Benchmark for Ba5B4O10F2 (C2/c)

Volume. Calculations give 15.05 Å³/atom with DFT (r2SCAN). In the lab it is 15.02 Å³/atom (diffraction).